Calculations on Be4Na10Si4O17 (P-43m) with DFT-r2SCAN yield an atomic volume of 10.9 Å^3/atom.

Calculations on Sc2Y3Ge3 (P63/mcm) with DFT-r2SCAN yield an atomic volume of 23.0 Å^3/atom.

Calculations on AgDy3SiSe7 (P63) with r2SCAN+rVV10 yield an atomic volume of 23.0 Å^3/atom.

Calculations on OsCa2H6 (Fm-3m) with DFT-r2SCAN yield an atomic volume of 10.4 Å^3/atom.

Calculations on SnTaN2 (P63/mmc) with DFT-r2SCAN yield an atomic volume of 13.7 Å^3/atom.

Calculations on Th2Pd3Ge4 (Cmcm) with DFT-r2SCAN yield an atomic volume of 19.6 Å^3/atom.

Calculations on indium monoxide (I4/mmm) with DFT-PBEsol yield an atomic volume of 18.1 Å^3/atom.

With DFT-r2SCAN, we obtain for Rh6LaGe4 (P-6m2) an atomic volume of 15.7 Å^3/atom.

With DFT-r2SCAN, we obtain for BeB2N2 (P3m1) an atomic volume of 6.5 Å^3/atom.

Calculations on tungsten trioxide (Ima2) with DFT-r2SCAN yield an atomic volume of 13.6 Å^3/atom. As measured, WO3 (P21/c) has a volume of 13.24 Å³/atom (diffraction).

Calculations on Hf3YS6 (C2/m) with DFT-r2SCAN yield an atomic volume of 21.5 Å^3/atom.

With r2SCAN+rVV10, we obtain for TaLiSiO5 (P21/c) an atomic volume of 11.8 Å^3/atom. In experiments on it, the volume is 11.91 Å³/atom (diffraction).

Calculations on sodium bismuth titanate (R32) with DFT-HSE06 yield an atomic volume of 11.2 Å^3/atom.

With r2SCAN+rVV10, we obtain for sodium tetrachloropalladate (P4/mmm) an atomic volume of 23.1 Å^3/atom. When Na2PdCl4 (P4/ncc) is measured, the volume is 24.56 Å³/atom (diffraction).

With r2SCAN+rVV10, we obtain for CaNaSb (P4/nmm) an atomic volume of 28.9 Å^3/atom.

With DFT-r2SCAN, we obtain for NbRhGe (Pnma) an atomic volume of 15.4 Å^3/atom.

With DFT-r2SCAN, we obtain for BiNiLa (F-43m) an atomic volume of 25.1 Å^3/atom.

Calculations on CaTi2O4-type magnesium chromite with r2SCAN+U yield an atomic volume of 9.4 Å^3/atom. As measured, MgCr2O4 (Fd-3m) has a volume of 10.33 Å³/atom (diffraction).

Calculations on Mo2Ta5B4C4 (Immm) with DFT-PBEsol yield an atomic volume of 10.4 Å^3/atom.

With DFT-r2SCAN, we obtain for Cu2PdH2 (I4/mmm) an atomic volume of 8.8 Å^3/atom.

With DFT-r2SCAN, we obtain for LaIrSbO (P4/nmm) an atomic volume of 20.1 Å^3/atom.

With vdW-DF-cx, we obtain for NiAs-type PtBi (P63/mmc) an atomic volume of 22.8 Å^3/atom. As measured, PtBi (P63/mmc) has a volume of 22.13 Å³/atom (diffraction).

With r2SCAN+D4, we obtain for AgAuCl4 (C2/c) an atomic volume of 24.3 Å^3/atom. Measurements on it find a volume of 24.88 Å³/atom (diffraction).

Calculations on MgSrK2I4Br2 (Cmc21) with DFT-r2SCAN yield an atomic volume of 41.6 Å^3/atom.